Simulation summary

## orthorhombic HfMoSi(001) slab [Pnma, No. 62], 12.2 Å thick layer
DFT-PBEsol results
surface energy: 2.7 J/m²

## ZrSiO4 [I41/amd], (110) surface, 9.3 Å film
MACE-MPA-0 (machine-learned potential) results
surface energy: 1.1 J/m²

## Hf2ZrTiS8 [C2/m]
MACE-MPA-0+D3(BJ) (machine-learned potential) results
shear modulus (Hill average): 26.27 GPa
Young's modulus (Hill average): 66.18 GPa

## orthorhombic CsPbBr3(010) slab, 9.1 Å thick layer
revTPSS results
remark: doubtful: it includes the strain energy of another functional's geometry
surface energy: 0.1 J/m²

## rock-salt KCl [Fm-3m], (110) surface, 15.8 Å film
DFT-HSE06 results
ionization potential: 6.8 eV
experiment: KCl (Fm-3m): ionisation energy = 8.6 eV (slow-electron absorption)

## orthorhombic TaSi2(001) slab [Fddd, No. 70], 10.8 Å thick layer
DFT-PBEsol results
work function: 4.5 eV
experiment: TaSi2 (P6422): work function = 4.75 eV

## LuFe2 [Fd-3m], Zn substituting for Fe, 1 in 16
DFT-PBE results
density of states within about 0.4 eV of the Fermi level: 0.873 states/eV per atom
spin polarisation near the Fermi level: -19.29 %
largest spin moment on one atom: 1.968 μB

## monoclinic La3Sn4 [P21/m, No. 11], substitutional gallium on the tin site (next to 7 La and 2 Sn), 1-in-16 replacement
r²SCAN+rVV10 results
remark: doubtful: it includes the strain energy of another functional's geometry
substitution energy: 0.6 eV

## GeBiScTe4, neutral vacancy on the scandium sublattice in a sheet, 28-atom supercell, referenced to the pure elements
PET-OMat-S (machine-learned potential) results
remark: doubtful: the cell, or its vacuum, may be too small for this result
formation energy: 3.6 eV

## trigonal InGaP2 [P3m1, No. 156]
DFT-HSE06 results
calculated widest gap near the Fermi level: 1.576 eV
calculated gap between filled and empty levels: 1.576 eV
experiment: InGaP2 (alloy, F-43m): band gap = 1.9 eV (295 K)

## trigonal W2Mo2Se7Te [P3m1, No. 156]
PBE+D3(BJ) results
lattice constant a: 3.307 Å
lattice constant c: 25.75 Å

## monoclinic Hg4SnGeSe8 [C2, No. 5]
DFT-PBE results
lattice constant a: 8.301 Å
lattice constant b: 11.85 Å
lattice constant c: 8.304 Å

## B2 CoFe, substitutional zinc on the cobalt site, 1-in-16 replacement
DFT-PBE results
remark: doubtful
density of states within about 0.4 eV of the Fermi level: 0.728 states/eV per atom
spin polarisation near the Fermi level: -56.75 %

## RuNiGeSi [P21/m], (001) surface, 19.4 Å film
DFT-PBE results
mean distance to the nearest neighbour: 2.361 Å
distance between the film's outermost nuclei: 18.41 Å
shortest distance between two atoms: 2.275 Å

## triclinic In3GaP2As2 [P1, No. 1], substitutional lead on the indium site (site 2 of 3), 1-in-12 replacement
DFT-PBE results
calculated gap between filled and empty levels: 0.000 eV

## α-quartz GeO2(0001) slab, 9.4 Å thick layer
DFT-PBEsol results
remark: doubtful: it includes the strain energy of another functional's geometry
surface energy: 1.1 J/m²